DFT results

PET-MAD-S 1.6 (machine-learned potential) gives Pb5C2Ge2Sn (space group R3m, No. 160) (remark: without LO-TO splitting) a highest-frequency Γ mode without LO–TO splitting of 468 cm-1. PBEsol gives TiAl (space group P-6m2) (remark: without LO-TO splitting) a highest-frequency Γ mode without LO–TO splitting of 344 cm-1. In the lab, InS (Pnnm) shows a highest zone-centre phonon of 317.6 cm⁻¹ (single crystal, 300 K, Raman scattering). SevenNet-0 (machine-learned potential) predicts that orthorhombic InS (remark: doubtful: it relaxed to a cell whose proportions differ from the given one's by over 8%; without LO-TO splitting) has a highest-frequency Γ mode without LO–TO splitting of 279 cm-1. Measurements on unstrained LiH (Fm-3m) find a highest zone-centre phonon of 592.4 cm⁻¹. PBE+D3(BJ) predicts that rock salt LiH (uniaxially strained by -1.5% along [110]) (remark: without LO-TO splitting) has a highest-frequency Γ mode without LO–TO splitting of 714 cm-1. PBE predicts that TiSi (space group Cmmm) (+1% uniaxial strain along [001]) (remark: without LO-TO splitting) has a highest-frequency Γ mode without LO–TO splitting of 347 cm-1. PBEsol gives Li3N (space group P6/mmm, No. 191) (+1% [0001] uniaxial strain, lateral dimensions fixed) (remark: without LO-TO splitting) a highest-frequency Γ mode without LO–TO splitting of 654 cm-1. Experimentally, SnO2 (P42/mnm) has a highest zone-centre phonon of 782 cm⁻¹ (rutile, single crystal, B2g, Raman active). LAK gives rutile SnO2 (space group P42/mnm, No. 136) (remark: without LO-TO splitting) a highest-frequency Γ mode without LO–TO splitting of 762 cm-1. MACE-MPA-0 (machine-learned potential) predicts that PbBeS2 (space group P3m1, No. 156) (remark: doubtful: it relaxed to a cell whose proportions differ from the given one's by over 8%; without LO-TO splitting) has a highest-frequency Γ mode without LO–TO splitting of 425 cm-1. PET-OMat-S (machine-learned potential) gives NaLiH2S2 (space group Pccm, No. 49) (remark: without LO-TO splitting) a highest-frequency Γ mode without LO–TO splitting of 2597 cm-1. SevenNet-l3i5 (machine-learned potential) predicts that LiCuHf4S8 (space group F-43m, No. 216) (remark: without LO-TO splitting) has a highest-frequency Γ mode without LO–TO splitting of 414 cm-1. PBEsol gives Ag2H2OSe (space group Pm) (remark: without LO-TO splitting) a highest-frequency Γ mode without LO–TO splitting of 3536 cm-1. r²SCAN gives YAlN2 (space group P4/mmm, No. 123) (lattice parameters set to YScN2 values) (remark: without LO-TO splitting) a highest-frequency Γ mode without LO–TO splitting of 546 cm-1. PBE gives BaSrZr2O6 (space group P4/mmm, No. 123) (remark: without LO-TO splitting) a highest-frequency Γ mode without LO–TO splitting of 728 cm-1. SevenNet-0 (machine-learned potential) predicts that MgTi2O4 (space group I4/mmm, No. 139) (remark: without LO-TO splitting) has a highest-frequency Γ mode without LO–TO splitting of 846 cm-1. PBEsol predicts that KLiSnN2 (space group P-4m2, No. 115) ((100) biaxial strain, ε = -0.5%) (remark: without LO-TO splitting) has a highest-frequency Γ mode without LO–TO splitting of 560 cm-1. In the lab, unstrained PbF2 (Fm-3m) shows a highest zone-centre phonon of 257 cm⁻¹ (300 K, Raman scattering). PBE gives PbF2 (space group Fm-3m, No. 225) (sheared by +1.5% between the [110] and [001] axes) (remark: without LO-TO splitting) a highest-frequency Γ mode without LO–TO splitting of 238 cm-1. GFN1-xTB (tight binding) predicts that B4NPAs2 (space group P-42m, No. 111) (remark: without LO-TO splitting) has a highest-frequency Γ mode without LO–TO splitting of 815 cm-1. PBE predicts that ordered Si0.5Sn0.5 (space group P63mc, No. 186) (+2% [1-100] uniaxial strain, lateral dimensions fixed) (remark: without LO-TO splitting) has a highest-frequency Γ mode without LO–TO splitting of 329 cm-1. PBEsol predicts that CsCl-type CoFe (-3.6% biaxial (001) strain at constant perpendicular cell length) (remark: without LO-TO splitting) has a highest-frequency Γ mode without LO–TO splitting of 282 cm-1. When SiC (3-layer polytype, F-43m) at ambient pressure is measured, the highest zone-centre phonon is 795 cm⁻¹ (Raman). PET-MAD-S 1.6 (machine-learned potential) predicts that 4H-SiC (external pressure of 5 GPa) (remark: without LO-TO splitting) has a highest-frequency Γ mode without LO–TO splitting of 928 cm-1. r2SCAN+rVV10 gives Mg2AlTaO6 (space group Fm-3m, No. 225) (remark: without LO-TO splitting) a highest-frequency Γ mode without LO–TO splitting of 986 cm-1. MACE-MPA-0 (machine-learned potential) predicts that Fe2CoPd (space group Pmmm) (remark: without LO-TO splitting) has a highest-frequency Γ mode without LO–TO splitting of 254 cm-1. PBEsol gives an ultrathin sheet of InBiPBr (remark: without LO-TO splitting) a highest-frequency Γ mode without LO–TO splitting of 249 cm-1. PBE predicts that NbWO4 (space group Cmmm) (+2% biaxial strain in the (001) plane) (remark: without LO-TO splitting) has a highest-frequency Γ mode without LO–TO splitting of 615 cm-1.